Calculated properties

Calculations on F_{i} in Ti2Ge3Si (space group C2221) with DFT (r2SCAN) yield an E_b of one added F atom of 0.96 eV, an effective volume of one added fluorine atom of 15.6 Å³ and a total magnetic moment of the cell with one extra F atom relative to the pristine cell of 0.00 Bohr magnetons.
Calculations on Co2AgTe4 (space group Fd-3m) with DFT (r2SCAN) yield a bulk modulus of 75 GPa.
With hybrid DFT (HSE06), we obtain for AsSe2 (space group C2) a computed E_gap of 1.96 eV.
With HSE06, as a correction to r2SCAN+U+rVV10, we obtain for the (110) surface of RbGdW2O8 (space group C2/c) an ionization energy I from DFT-HSE06 of 8.41 eV and an E_vac − E_CBM (HSE06, most stable face) of 3.32 eV.
With DFT (r2SCAN), we obtain for ScRbHBP2O9 (space group P-1) a magnetization M of 0.00 μB per atom.
Calculations on Ru3Mo (space group P-6m2) with revTPSS yield a magnetization M of 0.00 μB per atom.
Calculations on NbTiB3 (space group Cmcm) with DFT (r2SCAN) yield a bulk modulus of 267 GPa.
Calculations on Be2ZnTe3 (space group Cc) with DFT (r2SCAN) yield an E_f of -0.49 eV/atom.
Calculations on the Mg6LaGe2 (0 0 1) surface (space group P4/mmm) with RPBE yield an energy of chlorine adsorption with the revised Perdew–Burke–Ernzerhof (RPBE) functional of -1.774 eV.
With the study of adsorption in BEEF-vdW (on RPBE's structures), we obtain for the Pd5TmSi (1 1 2) surface (space group P4/mmm) a BEEF-vdW error estimate for E_ads(H) of 0.10 eV, a BEEF-vdW error estimate for E_ads(S) of 0.18 eV and a BEEF-vdW ensemble uncertainty in the adsorption energy difference between H and S of 0.12 eV.
With r2SCAN+rVV10, we obtain for CdHgTeSe (space group Cc) a crystallographic density D_x of 6.84 g/cm³, an energy above the convex hull of competing phases of 46 meV/atom and an atomisation energy per atom of 2.22 eV/atom.
Calculations on WNiSr2O6 (space group I4/m) with r2SCAN+U yield a computed E_gap of 3.50 eV. When it is measured, the band gap is 3.17 eV (powder, diffuse reflectance).
With r2SCAN+rVV10, we obtain for MgAl2SiN4 (space group Pmn21) an E_f of -1.55 eV/atom.
Calculations on the MnTl2Cl4 (1 1 6) surface (space group I4/mmm) with r2SCAN+rVV10 yield an E_surf of 0.32 J m⁻².
Calculations on Nb13Pt3 (space group Amm2) with DFT (r2SCAN) yield an E_f of -0.28 eV/atom.
Calculations on SrSeO4 (space group P21/c) with DFT (r2SCAN) yield a crystallographic density D_x of 4.38 g/cm³, an energy above the convex hull of competing phases of -141 meV/atom and an atomisation energy per atom of 4.47 eV/atom. In the lab, SrSeO4 (P21/c) shows a density of 4.23 g/cm³ (monoclinic).